Simulation summary

With DFT-PBEsol, we obtain for LaCrO3 (lanthanum orthochromite) (R-3c) a max. atomic spin moment m$_{s}$ of 2.529 Bohr magnetons. When LaCrO3 (Pnma) is measured, the ordered moment is 2.8 μB (powder, for Cr, neutron diffraction).
With DFT-PBEsol, we obtain for MnCo3Al2 (P4/mmm) a ΔE$_{f}$ of -0.41 eV/atom.
With PET-OMat-S (machine-learned potential), we obtain for Zr$_{2}$Mo$_{2}$C$_{3}$ (R$\bar{3}$m) a lowest zone-centre optic mode frequency (negative when imaginary) of -29.42 1/cm.
With vdW-DF2, we obtain for ZrNb$_{2}$N (P4/nmm) a V/N of 16.4 A^3/atom.
With DFT-PBEsol, we obtain for Au$_{3}$InSb$_{2}$ (Cmcm) an electronic density of states near the Fermi level (within about 0.4 eV) of 0.368 states/eV per atom.
Calculations on CaMg$_{2}$Ir (Cmcm) with SCAN+rVV10 (remark: doubtful: it includes the strain energy of another functional's geometry) yield a ΔE$_{f}$ of -0.42 eV/atom.
Calculations on Ba$_{3}$Ga$_{3}$Si$_{2}$SbO$_{14}$ (P321) with M06-2X yield a computed energy gap of 8.56 eV.
Calculations on InGa$_{2}$Sc$_{3}$N$_{6}$ (Amm2) (ε$_{biax}$ = +2% in the (001) plane, all other strains zero) with DFT-HSE06 yield a computed smallest direct gap of 1.150 eV.